DFT results

Tl2At3 (I41/amd)
functional: DFT-PBEsol
elastic constant C44: 3.73 GPa
Poisson's ratio (Hill average): 0.362
longitudinal speed of sound in a polycrystal: 1.871 km/s
transverse speed of sound in a polycrystal: 0.870 km/s
elastic Debye temperature: 85.67 K

Mg4Pd2GaAl (P-6m2)
functional: SevenNet-l3i5 (machine-learned potential)
shear modulus (Hill average): 17.17 GPa
Young's modulus (Hill average): 47.57 GPa
elastic constant C11: 111.2 GPa
elastic constant C12: 82.62 GPa
elastic constant C13: 41.39 GPa
elastic constant C33: 90.09 GPa

Li2LaInTe4 (P2/m)
functional: DFT-r2SCAN
formation energy: -1.10 eV/atom

YWF6 (Fm-3m)
functional: DFT-PBEsol
remark: without LO-TO splitting
highest zone-center phonon: 597 cm-1

hcp hafnium (P63/mmc), +1% biaxial strain in the (10-10) plane
functional: PET-MAD-S 1.6 (machine-learned potential)
volume: 22.8 Å³/atom
lab value: unstrained Hf (P63/mmc): volume = 22.38 Å³/atom (diffraction)

SrMgAu2In2 (P-3m1)
functional: PET-MAD-S 1.6 (machine-learned potential)
volume: 23.8 Å³/atom

MgAgZn (P-6m2)
functional: DFT-HSE06
volume: 17.9 Å³/atom

CsKNa2Te2 (P4mm), +1.2% biaxial strain in the (110) plane
functional: rSCAN
computed band gap: 2.31 eV

Ir3RhP4S4 (R3)
functional: DFT-PBEsol
formation energy: -0.85 eV/atom

Cs3SbTe3 (R3m)
functional: MACE-MPA-0 (machine-learned potential)
formation energy: -0.82 eV/atom

gupeiite (triiron silicide)
functional: LDA+SOC
density of states within about 0.2 eV of the Fermi level: 0.972 states/eV per atom
largest spin moment on one atom: 2.426 μB
largest orbital moment on one atom, in size: 0.050 μB
lab value: ordered moment = 1.35 μB (DO3 ordered, for Fe, polarized neutron diffraction)

LaYS2 (R-3m)
functional: DFT-PBEsol
remark: without LO-TO splitting
highest zone-center phonon: 286 cm-1

Rb2PdCdHgCl8 (Cm)
functional: r²SCAN+D3(BJ)-ATM
volume: 26.7 Å³/atom

Ru2NiAl3 (P4/mmm)
functional: optB88-vdW
density of states within about 0.2 eV of the Fermi level: 0.575 states/eV per atom

Hf3TiC2N2 (P4mm)
functional: WC
formation energy: -1.47 eV/atom

Sr2CaAg3 (P4/mmm)
functional: DFT-PBEsol
elastic constant C33: 50.47 GPa
elastic constant C44: 17.81 GPa
Drude plasma energy (mean over directions): 5.197 eV
Drude plasma energy (in the basal plane): 5.305 eV
Drude plasma energy (along c): 4.975 eV
resistivity times mean free path, ρλ (mean over directions): 11.44 10⁻¹⁶ Ω m²

Hf2SnSSe5 (P3m1), +2.4% uniaxial strain along [11-20]
functional: HSE06+D3(BJ)
volume: 24.0 Å³/atom

HgGaSbTe (R3m)
functional: PET-MAD-S 1.6 (machine-learned potential)
lowest optical phonon at the zone centre (negative if imaginary): 27.63 cm⁻¹
mean lattice thermal conductivity at 300 K: 2.465 W/(m K)
lattice thermal conductivity across the c axis at 300 K: 2.629 W/(m K)
lattice thermal conductivity along the c axis at 300 K: 2.138 W/(m K)
mean lattice thermal conductivity at 300 K with a single isotope of each element: 2.488 W/(m K)

K2CaCdSb2 (P-4m2), -1.2% uniaxial strain along [100]
functional: r²SCAN+rVV10+SOC
energy relative to the unstrained cell: 0.695 meV/atom
uniaxial stress, positive in tension: -0.548 GPa

LaMnAs (P4/nmm)
functional: rVV10
density of states within about 0.2 eV of the Fermi level: 0.643 states/eV per atom
spin polarisation near the Fermi level: -27.82 %
shear modulus (Hill average): 40.67 GPa
Young's modulus (Hill average): 101.9 GPa
elastic constant C11: 137.1 GPa
elastic constant C12: 71.67 GPa

BaAsO3 (R3m)
functional: DFT-PBEsol
remark: without LO-TO splitting
highest zone-center phonon: 796 cm-1

MgZrRuAu (P4mm)
functional: DFT-HSE06
computed band gap: 0.00 eV

Nb3W (Fm-3m)
functional: PET-MAD-S 1.6 (machine-learned potential)
bulk modulus: 140 GPa

lithium metathioborate (I-42d)
functional: DFT-HSE06
formation energy: -0.89 eV/atom